Simulation summary

Formula & Space group & Case & measured & Theory & Result \\
\hline
MgCdSSe & P3m1 & +3.6% uniaxial strain along [11-20], other dimensions held & - & GLLB-SC & hole mass (harmonic mean over directions) 0.562 m_e \\
3C-SiC & - & -2.4% uniaxial strain along [001] & unstrained SiC (3C, F-43m): electron mass 0.32 m_e (conductivity) & LDA & mean electron mass 0.30 m_e \\
Ni$_{3}$Al & Fm$\bar{3}$m & at 3 GPa & - & LDA & volume 10.5 Å³/atom \\
YTiO$_{3}$ & Pm$\bar{3}$m & - & - & SevenNet-l3i5 (machine-learned potential) & energy of formation -2.96 eV/atom \\
alpha-Ga$_{2}$O$_{3}$ & R$\bar{3}$c & +2% uniaxial strain along [0001] & unstrained Ga2O3 (C2/m): volume 10.44 Å³/atom (273 K, diffraction) & PET-OMAD-S (machine-learned potential) & volume 9.8 Å³/atom \\
Cu$_{4}$Cd$_{4}$AsP$_{3}$ & P$\bar{4}$3m & - & - & PBE & volume 18.7 Å³/atom \\
Pb$_{3}$ZnSe$_{4}$ & P3m1 & - & - & PET-OMAD-S (machine-learned potential) & volume 32.5 Å³/atom \\
SnSi$_{5}$ & P3m1 & +2.4% biaxial strain in the (0001) plane, other dimensions held & - & TPSS & energy relative to the unstrained cell 14.81 meV/atom; mean in-plane stress, positive in tension 4.239 GPa \\
ZnSnO3 & R-3 & on the lattice of ZnGeO3 & - & MACE-MPA-0 (machine-learned potential) & shear modulus (Hill average) 61.07 GPa; Young's modulus (Hill average) 171.4 GPa; elastic constant C11 407.6 GPa; elastic constant C12 288.0 GPa; elastic constant C13 238.1 GPa; elastic constant C33 350.1 GPa \\
double perovskite Ba$_{2}$InNbO$_{6}$ & - & - & a = 8.282 Å (diffraction) & PBEsol & density 6.796 g/cm³; mean distance to the nearest neighbour 2.187 Å; lattice constant a 8.268 Å; mean distance from the In site to its 6 nearest neighbours 2.153 Å \\
FePtNi$_{6}$ & Cmcm & +1.5% biaxial strain in the (010) plane, other dimensions held & - & PBEsol & net moment 0.88 μB/atom \\
Sc8P3I3 & C2/m & -1% uniaxial strain along [001] & - & SevenNet-0 (machine-learned potential) & energy relative to the unstrained cell 0.420 meV/atom; uniaxial stress, positive in tension -0.567 GPa \\
Ru$_{2}$Pt$_{2}$GeSi$_{3}$ & Pm & - & - & PET-OMat-S (machine-learned potential) & lowest optical phonon at the zone centre (negative if imaginary) 83.58 cm⁻¹ \\
rock-salt AgCl & Fm$\bar{3}$m & - & electron mass 0.431 m_e (polaron mass, cyclotron resonance) & PBEsol+D3(BJ) & mean electron mass 0.25 m_e \\
rock-salt PbSe & Fm-3m & +1.6% biaxial strain in the (110) plane & unstrained PbSe (cubic, Fm-3m): density 8.15 g/cm³ & PBEsol & density 8.213 g/cm³; mean distance to the nearest neighbour 3.056 Å; shortest distance from Se to its first shell of neighbours 3.056 Å; longest distance from Se to its first shell of neighbours 3.098 Å; strain normal to the (110) plane -1.167 % \\
Cd2ZnS2Se & Imm2 & -1.6% biaxial strain in the (010) plane & - & PBE & lowest optical phonon at the zone centre (negative if imaginary) 46.37 cm⁻¹ \\
HfZrNi$_{6}$B & P4mm & - & - & PBE & volume 12.4 Å³/atom \\
Li$_{2}$SrNb$_{2}$O$_{7}$ & Cmcm & -0.75% biaxial strain in the (001) plane & Li2SrNb2O7 (Cmcm): a = 18.007, b = 5.598, c = 5.592 Å (diffraction, on the paper's own axes) & PBE & lattice constant a 18.10 Å; lattice constant b 5.591 Å; lattice constant c 5.650 Å; density 4.638 g/cm³; mean distance to the nearest neighbour 2.012 Å; shortest distance from O to its first shell of neighbours 1.867 Å \\
Sn$_{2}$Pt$_{2}$S$_{7}$Se & P3m1 & - & - & HSE06 & calculated band gap 1.22 eV \\
W4Mo3 & Fmm2 & - & - & rSCAN & density of states within about 0.2 eV of the Fermi level 0.467 states/eV per atom \\
wurtzite CdS & P6$_{3}$mc & - & - & PBE & energy relative to the zinc blende structure -1.23 meV/atom \\
Mg2Cd2P2BrCl & C2 & - & - & PBE & energy of formation -0.73 eV/atom \\
body-centered cubic Mo & - & - & C44 110 GPa (single crystal, 293 K, ultrasonic) & PBE & elastic constant C44 98.69 GPa \\
W$_{2}$CSi & R$\bar{3}$m & - & - & r2SCAN & volume 12.6 Å³/atom \\